According to vdW-DF-cx, a neutral nitrogen vacancy ($\mathrm{V_{N}}$) (next to 2 In, 3 Sc and 1 Y) in InSc$_2$YN$_4$ (space group C2/m) (32-atom simulation cell, with respect to the elemental phases) (remark: doubtful: it includes the strain energy of another functional's geometry) has a defect formation enthalpy ΔH$_f$ of 2.62 eV.
According to PBE, the (110) surface of NiCs$_2$O$_2$ (space group I4/mmm) (12.3 Å thick layer) has an E$_{vac}$ − E$_{VBM}$ of 3.47 eV.
At the r²SCAN+D4 level, Hg$_3$Cd$_3$Se$_2$STe$_3$ (space group Cm) shows a calculated VBM–CBM gap of 0.00 eV.
According to LAK, the (110) surface of thortveitite-type cadmium diarsenate (space group C2/m) (16.4 Å thick layer) (remark: doubtful: it includes the strain energy of another functional's geometry) has a surface formation energy of 0.59 J/m2.
According to PBEsol, SnSrP (space group P4/nmm) has a volume of 27.6 Å^3/atom.
According to PBE+D4, the (10-10) surface of hcp Zn (space group P63/mmc) (9.1 Å film) has a WF of 4.28 eV. In experiments on Zn (P63/mmc), the work function is 4.24 eV (average of many determinations).
According to PBE, zinc incorporated on the copper sublattice ($\mathrm{Zn_{Cu}}$) in CuCaP (space group P6$_3$/mmc) (site fraction 1/8) has a substitution energy E$_{sub}$ of 0.65 eV.
According to r2SCAN, Ti3Nb3Al2C4 (space group P3m1) has a formation enthalpy of -0.82 eV atom⁻¹.
At the PBEsol level, a neutral calcium vacancy ($\mathrm{V_{Ca}}$) in HfCaO$_2$F$_2$ (space group R3m) (24 atoms/cell) shows a calculated largest spacing between adjacent energy levels near the Fermi level of 4.476 eV.
At the HSE06@PBE level, monoclinic HfO2 (space group P21/c) shows a calculated largest spacing between adjacent energy levels near the Fermi level of 5.815 eV and a calculated electronic gap between occupied and empty levels of 5.815 eV. In experiments on it, the band gap is 5.9 eV.
At the r2SCAN level, a neutral Te-on-Nb antisite in Nb3Te4 (space group P63/m) (28-atom cell) shows an average outward displacement of the defect's nearest neighbors of 0.167 angstrom and a maximum displacement of a host atom from its unrelaxed position of 0.379 angstrom.
According to r2SCAN, BiY$_2$O$_2$ (space group I4/mmm) has a near-Fermi-level density of states (DOS, window half-width ≈ 0.2 eV) of 0.119 states/eV per atom.
According to PBE+D3(BJ), cadmium incorporated on the gallium sublattice ($\mathrm{Cd_{Ga}}$) in indium gallium zinc oxide (space group R3m) (site fraction 1/4) (remark: doubtful) has a net spin magnetic moment per cell of 0.000 μ_B and a maximum spin magnetic moment on a single atom of 0.000 μ_B.
At the PBEsol level, the (010) surface of CuCoSi$_2$ (space group Pmc2$_1$) (5.6 Å thick layer) shows a WF of 4.15 eV.
At the PBE+U level, the (110) surface of magnesium metavanadate (space group C2/m) (9.6 Å thick layer) shows a calculated VBM–CBM gap of 2.70 eV.
At the MACE-MPA-0 (machine-learned potential) level, the (100) surface of Ni$_2$Pd$_2$PtFe (space group C2) (6.5 Å thick layer) shows a surface formation energy of 1.52 J/m2.
At the r2SCAN level, carbon incorporated on the silicon sublattice ($\mathrm{C_{Si}}$) (next to 1 Co, 6 Ni and 6 Si) in Ni$_3$CoSi$_4$ (space group R3) (site fraction 1/16) shows a substitution energy E$_{sub}$ of 3.91 eV.
According to WC, the (010) surface of Co$_2$VTiSi$_2$ (space group P2$_1$/m) (5.5 Å thick layer) (remark: doubtful: it includes the strain energy of another functional's geometry) has a surface formation energy of 3.15 J/m2.
According to PBE, the (11$\bar{2}$0) surface of ordered ZnSe$_{0.5}$Te$_{0.5}$ (space group P3m1) (6.3 Å thick layer) has a CBM depth below vacuum of 3.60 eV.
At the LDA level, an isolated sheet of Mo$_2$ZrS$_6$ (space group Cm) (2 monolayers) shows a near-Fermi-level density of states (DOS, window half-width ≈ 0.2 eV) of 0.588 states/eV per atom.
At the PBE level, antimony incorporated on the silicon sublattice ($\mathrm{Sb_{Si}}$) (9-fold site) in pentatantalum trisilicide (space group Fmmm) (site fraction 1/12) shows a near-Fermi-level density of states (DOS, window half-width ≈ 0.4 eV) of 0.393 states/eV per atom.
According to PBEsol, a neutral carbon-on-silicon antisite ($\mathrm{C_{Si}}$) in C$_3$Si (space group P$\bar{4}$m2) ((001) biaxial strain ε = +1%, 32-atom cell, Si-rich limit) has a defect formation enthalpy ΔH$_f$ of 0.13 eV.
At the SevenNet-l3i5 (machine-learned potential) level, Co$_9$MoTa$_2$ (space group R3m) shows a Hill-averaged shear modulus G$_H$ of 67.74 GPa, a Hill-averaged Young's modulus of 185.8 GPa, an elastic stiffness constant C$_{11}$ of 345.1 GPa, an elastic stiffness constant C$_{12}$ of 215.3 GPa, an elastic stiffness constant C$_{13}$ of 172.1 GPa and an elastic stiffness constant C$_{33}$ of 361.6 GPa.
According to r²SCAN+D3(BJ), HfZrS2Se2 (space group Cm) has an a of 13.64 angstrom, a b lattice parameter of 3.705 angstrom, a c of 6.415 angstrom, a theoretical density of 5.705 g/cm³, a mean distance to the closest neighbouring atom of 2.581 angstrom and an interaxial angle β in the conventional cell of 118.0 deg.
According to LDA, W$_2$Mo$_2$TaY (space group Imm2) (remark: doubtful: it includes the strain energy of another functional's geometry) has an enthalpy of mixing ΔH$_{mix}$ from the F$\bar{4}$3m end members YTaW$_4$ and YTaMo$_4$ of 2.319 meV/atom.
According to HSE06@PBE, wurtzite gallium monoarsenide (space group P6$_3$mc) has a calculated VBM–CBM gap of 1.15 eV. Experimentally, GaAs (zincblende, F-43m) has a band gap of 1.4 eV.
According to LDA, a sheet of WSeTe (space group P63mc) (2 layers) (remark: doubtful) has an E$_{vac}$ − E$_{VBM}$ of 5.58 eV.
According to optB88-vdW, a sheet of 3R-NbS2 (space group R3m) (1 layer) has a near-Fermi-level density of states (DOS, window half-width ≈ 0.2 eV) of 0.962 states/eV per atom.
According to LDA, a neutral germanium-on-tin antisite ($\mathrm{Ge_{Sn}}$) in ordered Ge$_{0.5}$Sn$_{0.5}$O$_2$ (space group Cmmm) (24-atom simulation cell, with respect to the elemental phases) has a defect formation enthalpy ΔH$_f$ of -0.23 eV.
At the r2SCAN level, CuSrSb (space group P6$_3$/mmc) shows an a of 4.514 angstrom and a c of 8.899 angstrom. Measurements on CuSrSb (P63/mmc) find a = 4.52, c = 8.81 Å (single crystal, single-crystal X-ray photographs).
According to PBEsol, a neutral W vacancy in a sheet of WMoSe4 (36-atom cell) has a WF of 4.95 eV.
At the PBEsol level, the (0001) surface of alpha-Zr (space group P63/mmc) (7.7 Å film) shows a near-Fermi-level density of states (DOS, window half-width ≈ 0.2 eV) of 1.635 states/eV per atom.